First-principles data

Formula; Symmetry; System; Method; Remark; Result; experiment
Ce5P4S; Immm; -; PBEsol+U+SOC; -; "density of electronic states g(E) within roughly 0.2 eV on either side of the Fermi level 3.205 states/eV per atom; largest atomic spin magnetic moment 0.376 μB; largest absolute orbital contribution to an atom's magnetic moment 0.414 μB"; -
MgLi2SiS4; Aem2; -; GGA-PBEsol; -; "max. Γ phonon freq. (computed cell) 607.6 1/cm; relative energy vs. I-42m ordering 150.4 meV atom⁻¹"; -
ZrTiPd2Si2; R3m; -; r2SCAN meta-GGA; -; "hole eff. mass (directional harmonic avg.) 0.694 m0; isotropic shear modulus μ (Hill approximation) 62.01 GPa; polycrystalline Young's modulus (Hill) 163.9 GPa; single-crystal elastic constant C11 249.7 GPa; single-crystal elastic constant C12 109.5 GPa"; -
Be2CuAlTe4; I-42m; -; SevenNet-l3i5 (machine-learned potential); -; "single-crystal elastic constant C44 32.45 GPa; Poisson's ratio (Voigt–Reuss–Hill average) 0.277; aggregate compressional wave velocity V_P 3.971 km/s; transverse elastic wave velocity in the polycrystal 2.205 km/s; Debye temperature Θ_D from the average sound velocity 247.9 K"; -
post-perovskite MgGeO3; -; +1% biaxial strain in the (100) plane; r2SCAN meta-GGA; -; volume per atom 9.3 A^3/atom; unstrained MgGeO3 (C2/c): volume 10.88 Å³/atom (293 K, diffraction)
NiAg2Mn2O6; R-3; -; GGA-PBEsol; not the ground state; calculated electronic band gap 0.75 eV; -
NbMnSe5; P2_1/m; -; r²SCAN+rVV10; not the ground state; volume per atom 22.0 A^3/atom; -
SiI3; R-3; -; vdW-DF2; -; "hole eff. mass (directional harmonic avg.) 1.745 m0; isotropic shear modulus μ (Hill approximation) 5.77 GPa; polycrystalline Young's modulus (Hill) 14.74 GPa; single-crystal elastic constant C11 22.07 GPa; single-crystal elastic constant C12 7.55 GPa"; -
Zr7Mn2; C2/m; -; r2SCAN meta-GGA; -; E_form 0.06 eV atom⁻¹; -
CrFe2Al; F-43m; -; DFT-LDA; doubtful; "density of electronic states g(E) within roughly 0.2 eV on either side of the Fermi level 0.742 states/eV per atom; ⟨v_F⟩ 2.390 10⁵ m/s; DOS spin polarization near E_F -39.84 %; largest atomic spin magnetic moment 1.925 μB"; -
LuSbO4; P2/c; -; SevenNet-l3i5 (machine-learned potential); -; volume per atom 12.7 A^3/atom; -
Ta2MnSe4; C2/m; spins parallel; DFT-LDA; -; largest atomic spin magnetic moment 3.824 μB; -